DFT results

Li1 Na1 O4 W1 (#146) by HSE -> calculated band gap 6.5 eV
SrNiO3 (P63mc) by SOGGA -> ε_∞ (isotropic average) 6.311, isotropically averaged refractive index n(λ → ∞) 2.512
Co5 Ta4 (#139) by GGA-PBEsol -> near-Fermi-level density of states (DOS, window half-width ≈ 0.2 eV) 0.980 states/eV per atom, C11 270.9 GPa, C12 280.2 GPa, C13 209.6 GPa, C33 307.7 GPa, C44 134.7 GPa
Al8 In1 (#139), neutral aluminum-site vacancy (next to 11 Al and 1 In), calculated in a cell of 27 atoms by GGA-PBEsol (remark: doubtful) -> near-Fermi-level density of states (DOS, window half-width ≈ 0.4 eV) 0.393 states/eV per atom
Cu2SnS3 (Fdd2), (010) surface, 11.4 Å film by HISS -> ionization potential 5.9 eV [experiment: Cu2SnS3 (Cc): ionisation energy = 5.18 eV (powder, photoemission yield spectroscopy)]
ordered Mg₀.₄Zn₀.₆Se (#119), (100) surface, 6.1 Å thin film by PET-MAD-S 1.6 (machine-learned potential) -> surface energy per unit area 0.5 J/m^2
Ga2 N1 Y4 (#139), (001) surface, 7.4 Å thin film by DFT-LDA -> work function 3.0 eV
Bi4 Ni1 (#125) by GGA-PBEsol -> lowest zone-center optical phonon frequency (negative if imaginary) 28.62 cm⁻¹
Al2 Co1 Cu3 Hf2 (#156), neutral copper-site vacancy (next to 3 Al, 1 Co, 3 Cu and 4 Hf), 32-atom supercell, referenced to the pure elements by PET-OMat-S (machine-learned potential) -> formation energy 1.3 eV
In1 Li2 Mg1 (#225), copper substituting for lithium, 1/16 substitution by r²SCAN -> near-Fermi-level density of states (DOS, window half-width ≈ 0.4 eV) 0.264 states/eV per atom
Ba1 Pt2 Zn2 (#139), neutral hydrogen interstitial, 25-atom supercell, referenced to the pure elements by GGA-PBEsol -> formation energy -0.3 eV
Hf3 Mo1 Ru2 (#123), (110) surface, 9.1 Å thin film by r²SCAN -> calculated band gap 0.0 eV